{"formula": "GeBi2Te4", "case": "isolated sheet", "xc": "SCAN", "remark": "doubtful", "CBM depth below vacuum [eV]": 4.33}
{"formula": "ordered Sn0.5Ge0.5Se", "case": "isolated sheet, +3.6% biaxial strain in its plane", "xc": "DFT (LDA)", "CBM depth below vacuum [eV]": 4.18}
{"formula": "HfWCN", "sg": "P3m1", "xc": "DFT (LDA)", "average DOS within approximately ±0.2 eV of the Fermi level [states/eV per atom]": 0.340, "Fermi-surface average of vF [10⁵ m/s]": 3.796}
{"formula": "rutile NbO2", "sg": "P42/mnm", "observed": "NbO2 (I41/a): volume 11.71 Å³/atom (diffraction)", "xc": "MACE-MPA-0 (machine-learned potential)", "V/N [Å³ per atom]": 12.2}
{"formula": "ZrSeTe", "case": "isolated sheet", "xc": "DFT-PBE", "average DOS within approximately ±0.2 eV of the Fermi level [states/eV per atom]": 0.214}
{"formula": "SnGeTe2", "sg": "P4/mmm", "case": "-1% biaxial strain in the (100) plane", "xc": "DFT-PBEsol", "energy relative to the unstrained structure [meV per atom]": 1.571, "mean in-plane stress σ∥ (positive = tensile) [GPa]": -0.930}
{"formula": "InGaAl2Sb4 (indium gallium aluminum antimonide)", "sg": "P1", "case": "P1 order with 54% unlike pairs", "xc": "DFT-PBEsol", "electron effective mass [m0]": 0.04}
{"formula": "Al2B2N3P", "sg": "Pmm2", "case": "at 2 GPa", "xc": "SCAN", "mh* (harmonic average over directions) [m0]": 0.846}